Grüneisen parameter at 300 K: theory against experiment

### beryl (Be3Al2Si6O18)
| source | value | notes |
|---|---|---|
| r2SCAN, quasi-harmonic to first order | 0.09 | calculated |
| expt. | 0.09 | beryl, 298 K |

### rutile SnO2 (P42/mnm)
| source | value | notes |
|---|---|---|
| DFT-r2SCAN | 0.805 | calculated |
| DFT-PBEsol | 0.815 | calculated |
| PET-OMAD-S (machine-learned potential) | 0.828 | calculated |
| expt. | 0.88 | - |
| expt. | 0.892 | rutile, 298 K, thermodynamic, from measured expansion, bulk modulus and heat capacity |

### rhombohedral Sb2Te3 (R-3m)
| source | value | notes |
|---|---|---|
| r2SCAN+rVV10 | 1.04 | calculated |
| r2SCAN+rVV10, quasi-harmonic to first order | 1.03 | calculated |
| expt. | 1.7 | polycrystal, 295 K, thermodynamic |
| expt. | 2.3 | 270 K |

### rutile MgF2
| source | value | notes |
|---|---|---|
| DFT-PBEsol | 0.948 | calculated |
| first-order quasi-harmonic phonons in HSE06 (with r2SCAN's k-mesh correction) | 1.04 | calculated |
| DFT-r2SCAN | 0.935 | calculated |
| expt. | 1.216 | rutile, 298 K, using Hill average bulk modulus, pulse ultrasonic |
| expt. | 1.02 | 298 K |
| expt. | 1.21 | 298 K |

### Ag (Fm-3m)
| source | value | notes |
|---|---|---|
| DFT (LDA) | 2.478 | calculated |
| PET-OMAD-S (machine-learned potential) | 2.364 | calculated |
| DFT-r2SCAN | 2.59 | calculated |
| DFT-PBE | 2.511 | calculated |
| DFT-PBEsol | 2.447 | calculated |
| expt. | 2.355 | derived from tabulated expansion, bulk modulus, density and specific heat |

### rock-salt KCl
| source | value | notes |
|---|---|---|
| PET-OMAD-S (machine-learned potential) | 1.633 | calculated |
| DFT-PBEsol | 1.583 | calculated |
| DFT-PBE | 1.603 | calculated |
| DFT (LDA) | 1.527 | calculated |
| expt. | 1.53 | 3-layer polytype, from expansion and compressibility, Cv taken as 3R |
| expt. | 1.6 | 298.15 K, thermodynamic |

### Na4Si23 (Pm-3n)
| source | value | notes |
|---|---|---|
| r2SCAN, quasi-harmonic to first order | 1.17 | calculated |
| expt. | 2.68 | type I clathrate, 298 K |

### Os (P63/mmc)
| source | value | notes |
|---|---|---|
| PET-OMAD-S (machine-learned potential) | 1.534 | calculated |
| DFT-PBE | 2.229 | calculated |
| DFT-r2SCAN | 2.224 | calculated |
| DFT-PBEsol | 2.19 | calculated |
| expt. | 2 | close-packed |
| expt. | 2.1 | 295 K, Grüneisen's first rule |

### zinc-blende GaP (F-43m)
| source | value | notes |
|---|---|---|
| a learned potential, quasi-harmonic to first order, on a structure that the potential relaxed and DFT didn't | 0.7 | calculated |
| first-order quasi-harmonic phonons in HSE06 (with r2SCAN's k-mesh correction) | 0.72 | calculated |
| r2SCAN, quasi-harmonic to first order | 0.76 | calculated |
| PBEsol, quasi-harmonic to first order | 0.71 | calculated |
| PET-OMAD-S (machine-learned potential) | 0.631 | calculated |
| DFT (LDA) | 0.69 | calculated |
| DFT-PBEsol | 0.695 | calculated |
| DFT-r2SCAN | 0.735 | calculated |
| expt. | 0.76 | high-temperature value, thermal expansion |

### alpha-Zr (P63/mmc)
| source | value | notes |
|---|---|---|
| DFT-PBEsol | 0.864 | calculated |
| PET-OMAD-S (machine-learned potential) | 0.981 | calculated |
| DFT-PBE | 1.03 | calculated |
| DFT-r2SCAN | 0.98 | calculated |
| expt. | 0.82 | 298 K |
| expt. | 0.92 | 298 K, heat capacity taken from Debye model, expansion and bulk modulus |
| expt. | 0.771 | - |
| expt. | 0.83 | - |

### diamond cubic Si (Fd-3m)
| source | value | notes |
|---|---|---|
| PET-OMAD-S (machine-learned potential) | 0.324 | calculated |
| r2SCAN, quasi-harmonic to first order | 0.5 | calculated |
| DFT (LDA) | 0.417 | calculated |
| DFT-r2SCAN | 0.5 | calculated |
| DFT-PBEsol | 0.389 | calculated |
| DFT-PBE | 0.48 | calculated |
| expt. | 0.466 | 295 K, from compiled thermal expansion |
| expt. | 0.44 | diamond |
| expt. | 0.46 | thermal Grüneisen parameter |

### perovskite KNiF3 (Pm-3m)
| source | value | notes |
|---|---|---|
| r2SCAN+U, quasi-harmonic to first order | 1.34 | calculated |
| expt. | 1.386 | perovskite, 298 K |

### scheelite-type SrMoO4 (I41/a)
| source | value | notes |
|---|---|---|
| PET-OMAD-S (machine-learned potential) | 1.165 | calculated |
| DFT-r2SCAN | 1.224 | calculated |
| first-order quasi-harmonic phonons in HSE06 (with r2SCAN's k-mesh correction) | 1.31 | calculated |
| DFT-PBEsol | 1.218 | calculated |
| r2SCAN, quasi-harmonic to first order | 1.2 | calculated |
| expt. | 0.995 | 298 K, Hill average from single-crystal elastic constants, ultrasonic pulse |
| expt. | 1.034 | Hill average from single-crystal elastic constants, ultrasonic pulse |

### YAG (Y3Al5O12) (Ia-3d)
| source | value | notes |
|---|---|---|
| DFT-r2SCAN | 1.34 | calculated |
| expt. | 1.3 | bcc, high-temperature value, thermal expansion |

### B1 PbS
| source | value | notes |
|---|---|---|
| r2SCAN+rVV10 | 2.56 | calculated |
| DFT (LDA) | 2.019 | calculated |
| PET-OMAD-S (machine-learned potential) | 2.29 | calculated |
| DFT-PBEsol | 2.302 | calculated |
| expt. | 1.94 | galena |
| expt. | 2 | NaCl type |
| expt. | 1.98 | polycrystal, 320 K |

### Pd (Fm-3m)
| source | value | notes |
|---|---|---|
| DFT-PBE | 2.258 | calculated |
| DFT-PBEsol | 2.21 | calculated |
| DFT (LDA) | 2.246 | calculated |
| PET-OMAD-S (machine-learned potential) | 2.958 | calculated |
| DFT-r2SCAN | 2.322 | calculated |
| expt. | 2.23 | fcc, 298 K, from expansion, compressibility and heat capacity |
| expt. | 2.26 | - |
| expt. | 2.2 | fcc, low-temperature limit, electronic |